Within optPBE-vdW, W substituting for Ta (site 2 of 2) in Ta3Mo8 (C2/m) (1 in 9) (remark: doubtful: it includes the strain energy of another functional's geometry) is found to have an energy of substitution of 0.41 eV. Cobalt incorporated on the niobium sublattice (Co(Nb)) in NbO (niobium monoxide) (Pm-3m) (substituted fraction x = 1/12) was studied in r2SCAN, where its D(E) averaged from about 0.4 eV below to about 0.4 eV above EF equals 0.367 states/eV per atom, its spin polarisation of the electronic states near the Fermi level equals 6.18 %, its total magnetization of the cell equals 2.052 Bohr magnetons and its highest spin moment of any atom equals 1.908 Bohr magnetons. Ta3MnRu2(110) (P4/mmm) (d_slab = 8.6 Å) was studied in r2SCAN+rVV10, where its D(E) averaged from about 0.2 eV below to about 0.2 eV above EF equals 0.685 states/eV per atom. Within TASK, 2H ε-gallium(II) selenide is found to have a calculated maximum gap around the Fermi energy of 2.225 eV and a calculated HOMO-LUMO energy gap ΔEHL of 2.225 eV. Experiment gives it a band gap of 2.0 eV (300 K). Co3In2O8(110) (C2/m) (d_slab = 14.8 Å) was studied in r2SCAN+rVV10, where its electron work function equals 5.42 eV. BaCaWO3F4 (Cc) was studied in CAM-B3LYP (remark: doubtful: it includes the strain energy of another functional's geometry), where its alloy formation enthalpy from the Cc parent compounds Ba2WO3F4 and Ca2WO3F4 equals -15.53 meV/atom. A sheet of MnS2O6F2 (manganese(II) fluorosulfate) (P-3) (number of layers: 1) was studied in LDA+U, where its electron affinity equals 2.27 eV. Within PET-OMat-S (machine-learned potential), manganese incorporated on the ruthenium sublattice (Mn(Ru)) in RuI3 (ruthenium(III) iodide) (P63/mcm) (substituted fraction x = 1/6) (remark: doubtful: it includes the strain energy of another functional's geometry) is found to have an energy of substitution of -1.02 eV. Within HISS, PdPS (palladium phosphide sulfide) (Pbcn) is found to have a calculated minimum direct band gap of 2.717 eV. Experiment gives it an optical gap of 1.38 eV (single crystal, 298 K, optical transmission). A neutral strontium-on-barium antisite defect (Sr(Ba)) (site 1 of 2) in Ba2SrPbSe4 (P2/m) (32 atoms/cell) was studied in HSE06, where its calculated maximum gap around the Fermi energy equals 2.903 eV and its calculated HOMO-LUMO energy gap ΔEHL equals 2.903 eV. TiTa2W4 (C2/m) was studied in r2SCAN, where its a-axis length equals 10.12 Å, its cell length b equals 3.203 Å, its unit-cell parameter c equals 7.203 Å, its mass density equals 16.42 g/cc, its average nearest-neighbor distance ⟨dNN⟩ equals 2.755 Å and its conventional-cell β equals 97.54 degrees. In3Al2N3P2(010) (Cm) (d_slab = 3.6 Å) was studied in HSEsol, where its IP equals 6.13 eV.